Rb2SnF6 (space group P-3m1) was studied in PW91, where its energy of formation equals -2.84 eV per atom. A (100) surface slab of gallium oxide (Ga₂O₃) (roughly 12 Å in thickness, outermost Ga sites occupied by Al) was studied in RPBE+D3, where its ionization potential equals 6.61 eV. The (112̄0) facet of brizziite (sodium antimonate) (10.7 Å thick) was studied in GGA-PBEsol, where its surface energy equals 1.11 J/m². Within HSE06@PBE, C at the N position (next to 1 Ge and 2 Si) in ordered Ge₀.₅Si₂.₅N₄ (space group #82) (substituted fraction x = 1/16) is found to have a computed gap between filled and empty levels of 2.271 eV, a net spin moment of the cell of 1 μB and a largest spin moment on one atom of 0.228 μB. A neutral S vacancy defect (6-fold site) in antimony trisulfide (Sb₂S₃) (space group #166) (periodic cell with 35 atoms) was studied in PBE+D3(BJ), where its mean outward shift of the defect site's first shell of neighbours equals -0.240 Å and its largest shift of a host atom equals 0.316 Å. PdCoSi₂(001) surface (space group #4) (9.3 Å thick) was studied in GGA-PBE, where its density of states within about 0.2 eV of the Fermi level equals 0.591 states/eV per atom. Within LDA, a 2D sheet of ScSbSe₂Te (remark: doubtful) is found to have an electron affinity of 5.08 eV. Within r²SCAN, a 2D sheet of WTi₂Se₃Te₃ (remark: doubtful) is found to have a work function of 5.04 eV. Within r²SCAN, a 2D sheet of Mo₃S₄Se₂ (space group #8) (2-layer slab) is found to have a hole mass (harmonic mean over directions) of 0.987 m_e. Within MACE-MPA-0 (machine-learned potential), EuCa(112̄0) surface (space group #187) (5.8 Å thick) is found to have a surface energy of 0.41 J/m². AlGaNP(112̄0) surface (space group #160) (3.5 Å thick) was studied in HSEsol, where its computed smallest direct gap equals 3.632 eV. Pd substituting for Pt in LiMg2Pt (space group R-3m) (under +2% of biaxial strain in the (111) plane, 12.5% Pd) was studied in GGA-PBEsol, where its density of states within about 0.4 eV of the Fermi level equals 0.360 states/eV per atom. Within LDA, a 2D sheet of ordered W₀.₅Mo₀.₅Te₂ (space group #8) (number of layers: 1) is found to have an electron affinity of 3.89 eV. WSiC₂(112̄0) surface (space group #186) (7.8 Å thick) was studied in LDA, where its work function equals 4.80 eV. Co₄NbTi (space group #216) was studied in GGA-PBE, where its density of states within about 0.4 eV of the Fermi level equals 1.389 states/eV per atom. The (001) facet of iron (Fe) (space group #225) (20.5 Å thick) was studied in GGA-PBEsol (remark: doubtful), where its mean distance to the nearest neighbour equals 2.380 Å, its distance between the film's outermost nuclei equals 18.66 Å and its shortest distance between two atoms equals 2.342 Å. Ni₂HfSi₂(100) surface (space group #139) (5.6 Å thick) was studied in GGA-PBEsol, where its work function equals 4.69 eV. Within GGA-PBE, ordered Zn₀.₅Cd₀.₅O (space group #115) is found to have an elastic Debye temperature of 288.6 K. Within GGA-PBE, ilmenite-type zinc metatitanate(112̄0) surface (space group #148) (5.1 Å thick) (remark: doubtful: it includes the strain energy of another functional's geometry) is found to have a surface energy of 0.86 J/m². ordered W₀.₅Mo₀.₅N (space group #164) was studied in PET-OMAD-S (machine-learned potential), where its bulk modulus equals 359 GPa. The (110) facet of gallium antimonide (GaSb) (8.8 Å thick) was studied in SCAN, where its ionization potential equals 4.70 eV. In the lab, the (110) surface of GaSb (F-43m) shows an ionisation energy of 4.76 eV (single crystal, (110) face, photoelectric threshold). Within LDA, SnRbCsCl₆ (space group #216) (remark: doubtful) is found to have a hole mass (harmonic mean over directions) of 1.516 m_e. Within AM05, MnP-type platinum silicide is found to have a density of states within about 0.4 eV of the Fermi level of 0.251 states/eV per atom. Within PBE+D3, Sb₂SSeTe (space group #6) (remark: doubtful: it includes the strain energy of another functional's geometry) is found to have an energy of formation of -0.20 eV per atom. Within HSE, a 2D sheet of boron antimonide (BSb) is found to have an electron affinity of 4.13 eV. Within GGA-PBEsol, a neutral Li vacancy defect in NiLi₂O₂ (space group #71) (periodic cell with 45 atoms) is found to have a net spin moment of the cell of 1 μB and a largest spin moment on one atom of 0.094 μB. Ag₃Au (space group #194) was studied in PET-MAD-S 1.6 (machine-learned potential), where its volume equals 17.6 Å³ per atom. Within PW91, the (110) surface of HgTe (space group F-43m) (11.5 Å film) (remark: doubtful: it includes the strain energy of another functional's geometry) is found to have a surface energy of 0.12 J/m². Within GGA-PBE, the (001) facet of lithium nickel oxide (LiNiO₂) (space group #141) (6.3 Å thick) is found to have a computed band gap of 0.00 eV. In the lab, bulk LiNiO2 (R-3m) shows a band gap of 0.4 eV (powder). Within GGA-PBEsol, ordered Ni₂Si₀.₅Ge₀.₅O₄ (space group #216) is found to have an elastic Debye temperature of 585.4 K. Within GGA-PBEsol, a neutral Si vacancy (next to 3 Ge and 1 Si) in SiGe (space group P-3m1) (under -1.2% of biaxial strain in the (0001) plane, 32-atom cell) is found to have a mean outward shift of the defect site's first shell of neighbours of -0.287 Å and a largest shift of a host atom of 0.307 Å. ordered Al₀.₅In₀.₅GaZnO₄ (space group #6) was studied in GGA-PBE (remark: doubtful: it includes the strain energy of another functional's geometry), where its energy of mixing from InGaZnO4 and AlGaZnO4 in the R3m structure equals -6.147 meV/atom.